Simulation summary

D022 TaAl3 [I4/mmm] / PET-OMAD-S (machine-learned potential) / K_0 125 GPa
rock-salt ScAs [Fm-3m], -2% biaxial strain in the (001) plane / PW91 / electronic density of states near the Fermi level (within about 0.2 eV) 0.134 states/eV per atom
Al [Fm-3m], (001) biaxial strain, ε = +1.5% / PBE+D4 (remark: doubtful: the k-mesh, or the interpolation on it, may be too coarse) / volume 16 Å^3/atom; vs experiment: unstrained Al (Fm-3m): volume 16.60 Å³/atom (diffraction)
3C-GaP, (001) biaxial strain, ε = -1.5% / PBEsol / computed lowest direct bandgap 1.864 eV; vs experiment: unstrained GaP (F-43m): smallest direct gap 2.78 eV (298 K, at zone centre)
rock-salt CaSe [Fm-3m] / PBE / K_0 48 GPa; vs experiment: bulk modulus 49 GPa (rock-salt)
half-Heusler LiZnAs [F-43m], at 8 GPa / PBEsol / volume 15 Å^3/atom
rock-salt NbC [Fm-3m], at 6 GPa / LDA / electronic density of states near the Fermi level (within about 0.2 eV) 0.348 states/eV per atom / ⟨v_F⟩ 8.385 10⁵ m/s / G_Hill 239.6 GPa / VRH Young's modulus 588.0 GPa / elastic constant C11 808.6 GPa / elastic constant C12 134.7 GPa; vs experiment: NbC (Fm-3m) at ambient pressure: Young's modulus 580 GPa; NbC (cubic, Fm-3m) at ambient pressure: shear modulus 200 GPa (293 K); NbC (rock salt, Fm-3m) at ambient pressure: C11 620 GPa (single crystal), C12 200 GPa (single crystal)
ZnTe [F-43m] / PBEsol / hole effective mass (harmonic mean over directions) 0.182 m_0 / G_Hill 24.17 GPa / VRH Young's modulus 62.56 GPa / elastic constant C11 71.49 GPa / elastic constant C12 40.13 GPa; vs experiment: hole mass 0.6 m_e (zincblende), shear modulus 23 GPa (polycrystal, 298 K), Young's modulus 60 GPa (polycrystal, 298 K), C11 71.5 GPa (cubic, single crystal, 298 K), C12 40.8 GPa (zincblende, 298 K)
NbRuPtIr [P4mm] / PBEsol / volume 15 Å^3/atom
zincblende BeSe [F-43m], -1.5% strain applied along the [111] axis / PET-OMAD-S+D3(BJ) (machine-learned potential) / strain energy 1.934 meV per atom / uniaxial stress σ (positive in tension) -2.490 GPa
AgNCO [R3m], lattice parameters set to NaNCO values / TASK / hole effective mass (harmonic mean over directions) 1.134 m_0
Cu2Al3 [P-3m1], (0001) biaxial strain, ε = +2% / PBEsol / lattice constant a 4.180 Å / length of lattice vector c 4.946 Å / mass density 4.617 g/cm3 / mean NN distance 2.456 Å / shortest bond length from Al to its first coordination sphere 2.437 Å / maximum first-shell bond length around aluminum 2.975 Å; vs experiment: unstrained Cu2Al3 (P-3m1): a = 4.106, c = 5.094 Å (powder)
2H-SiC, (10-10) biaxial strain, ε = +1.5% / Tersoff (force field) / volume 11 Å^3/atom; vs experiment: unstrained SiC (P63mc): volume 10.34 Å³/atom (diffraction)
AuNi2Si [Fm-3m] / SevenNet-0 (machine-learned potential) / ΔE_f -0.1 eV atom⁻¹
VMoC [I-4m2] / LDA / volume 11 Å^3/atom
C54-TiSi2 / LDA / electronic density of states near the Fermi level (within about 0.2 eV) 0.353 states/eV per atom